Formula & Symmetry & System & Theory & Remark & Result & measured \\
\hline
B2 MnPd & #221 & +1.2% biaxial strain in the (001) plane & DFT (r2SCAN) & not the ground state & atomic volume 14.9 A^3/atom & unstrained MnPd (Pm-3m): volume = 15.63 Å³/atom (diffraction) \\
hexagonal NdPt$_{2}$Zn$_{3}$ intermetallic & #191 & - & PET-OMat-S (machine-learned potential) & - & C44 39.77 GPa; ν$_{VRH}$ 0.320; speed of sound (longitudinal, polycrystalline) 3.898 km s⁻¹; S-wave velocity of the polycrystalline material 2.004 km s⁻¹; Debye temperature (elastic) 254.2 K & - \\
tetragonal HfPdCu intermetallic & #107 & - & DFT-PBEsol & - & Debye temperature (elastic) 299.2 K & - \\
tetragonal As1 Ir2 La1 Si1 & #107 & - & DFT (r2SCAN) & - & density of states within about 0.2 eV of the Fermi energy 0.350 states/eV per atom & - \\
monoclinic C$_{6}$H$_{5}$FN$_{2}$S$_{2}$ & #14 & - & rVV10 & - & enthalpy of formation -0.10 eV/atom & - \\
tetragonal cadmium mercury zinc selenide (Cd$_{2}$Hg$_{2}$ZnSe$_{5}$) & #119 & +1% uniaxial strain along [001] & N12 & - & strain-induced change in total energy 0.180 meV per atom; uniaxial stress (tension positive) 0.293 GPa & - \\
Li2O & Pnma & -3% biaxial strain in the (100) plane & GLLB-SC & doubtful & hole conductivity effective mass (directional harmonic mean) 1.657 m0 & - \\
monoclinic Br4 Cl2 Cs1 Li1 Te1 & #5 & - & evGW0@r2SCAN & - & calculated direct band gap 4.799 eV & - \\
monoclinic NiCu$_{6}$ intermetallic & #12 & - & MACE-MPA-0 (machine-learned potential) & - & K$_{0}$ 138 GPa & - \\
rhombohedral Ge1 Ni1 O3 & #148 & R-3 order with 25% unlike pairs & rigid-ion Morse (force field) & - & atomic volume 9.8 A^3/atom & - \\
wurtzite MgTe & - & +1.8% shear strain between [1-100] and [11-20] & HSE03 & - & average electron effective mass 0.18 m0 & - \\
tetragonal calcium vanadium iridium germanide (CaVIrGe$_{2}$) & #119 & - & DFT (LDA) & - & density of states within about 0.2 eV of the Fermi energy 0.818 states/eV per atom; electron spin polarization in an energy window around E$_{F}$ 52.13 %; max. atomic spin moment m$_{s}$ 0.501 μ_B; MAE (positive for easy axis) 0.053 meV per atom; volumetric magnetocrystalline anisotropy K$_{mc}$ (positive for easy axis, negative for easy plane) 0.496 MJ/m³; m$_{L}$ (most magnetic element) 0.031 μ_B & - \\
NbCo2 & P63/mmc & -0.5% uniaxial strain along [0001] & AM05 & - & calculated E$_{g}$ 0.00 eV & unstrained NbCo2 (MgCu2 type, Fd-3m): band gap = 0 eV (a metal, no gap) \\
orthorhombic calcium lanthanum indium sulfide (Ca$_{2}$LaInS$_{4}$) & #74 & Imma order with 46% unlike pairs & TM & doubtful: it includes the strain energy of another functional's geometry & energy relative to the ordered P2/m structure 0.308 meV per atom & - \\
monoclinic magnesium tin cadmium selenide (Mg$_{2}$SnCdSe$_{4}$) & #12 & - & DFT-PBEsol & - & atomic volume 22.4 A^3/atom & - \\
rhombohedral Cr3 Cu2 S8 Sb1 & #166 & - & DFT-PBEsol & - & density of states within about 0.4 eV of the Fermi energy 0.385 states/eV per atom; electron spin polarization in an energy window around E$_{F}$ 53.84 %; G$_{VRH}$ 42.61 GPa; Young's modulus (Voigt–Reuss–Hill average) 111.4 GPa; C11 144.1 GPa; C12 63.29 GPa & - \\
rhombohedral manganese niobium oxide (MnNbO$_{3}$) & #167 & spins alternating (0001) planes & DFT (r2SCAN) & - & a-axis lattice constant 5.388 Å; length of lattice vector c 13.82 Å; crystal density 5.618 g/cm^3; average nearest-neighbour interatomic distance 2.041 Å & - \\
monoclinic As1 Bi3 Sb2 Y6 & #5 & +1.5% uniaxial strain along [100] & PET-OMAD-S (machine-learned potential) & - & atomic volume 28.7 A^3/atom & - \\
monoclinic Cu2 Ge1 S2 Se1 & #9 & - & r2SCANh & - & calculated E$_{g}$ 0.83 eV & - \\
trigonal Al1 In5 P3 Sb3 & #156 & - & SCAN+rVV10 & - & atomic volume 28.7 A^3/atom & - \\
cubic PdCu$_{4}$In intermetallic & #216 & - & DFT-PBEsol & - & enthalpy of formation -0.10 eV/atom & - \\
triclinic Ba1 O12 Sc2 Te4 & #2 & -3.6% uniaxial strain along [100] & DFT-PBEsol & - & atomic volume 16.5 A^3/atom & - \\
tetragonal rubidium sodium niobium oxide (Rb$_{2}$NaNbO$_{4}$) & #121 & - & SevenNet-0+D3(BJ) (machine-learned potential) & - & enthalpy of formation -2.14 eV/atom & - \\
zinc-blende HgSe & #216 & - & DFT (LDA) & - & enthalpy of formation -0.22 eV/atom & formation enthalpy = -57 kJ/mol, or -0.295 eV/atom (α, 298.15 K, third-law evaluation, uncertainty 20, torsion-effusion vapour pressure) \\
cubic ScCuZnAl intermetallic & #216 & - & DFT (r2SCAN) & - & atomic volume 15.2 A^3/atom & - \\
monoclinic C8 Si6 Ta1 V1 & #6 & +1.5% uniaxial strain along [100] & DFT-PBEsol & - & density of states within about 0.4 eV of the Fermi energy 0.242 states/eV per atom; electron spin polarization in an energy window around E$_{F}$ 0.70 %; max. atomic spin moment m$_{s}$ 0.375 μ_B; strain-induced change in total energy 2.714 meV per atom; uniaxial stress (tension positive) 5.707 GPa & - \\
orthorhombic GeSe & - & at 2 GPa & DFT (LDA) & - & atomic volume 20.5 A^3/atom & GeSe (Pnma) at ambient pressure: volume = 22.57 Å³/atom (diffraction) \\
rhombohedral As1 F6 Ir1 & #148 & - & DFT-PBEsol & without LO-TO splitting & highest-frequency Γ mode without LO–TO splitting 550 cm-1 & - \\
monoclinic ordered Al$_{2}$S$_{0.5}$Se$_{2.5}$ & #12 & - & r2SCAN-L & - & calculated E$_{g}$ 0.44 eV & - \\
orthorhombic titanium vanadium chromium nitride (TiVCr$_{2}$N$_{4}$) & #25 & at 3 GPa & mBEEF & doubtful & density of states within about 0.2 eV of the Fermi energy 0.260 states/eV per atom; electron spin polarization in an energy window around E$_{F}$ -83.44 %; max. atomic spin moment m$_{s}$ 2.587 μ_B & - \\
rhombohedral Al2 In2 P3 Sb1 & #160 & -2% biaxial strain in the (11-20) plane & DFT (LDA) & - & calculated E$_{g}$ 0.00 eV & - \\
ZrTi5Fe4Cu2 & I4/mmm & - & DFT-PBEsol & - & density of states within about 0.4 eV of the Fermi energy 0.852 states/eV per atom & - \\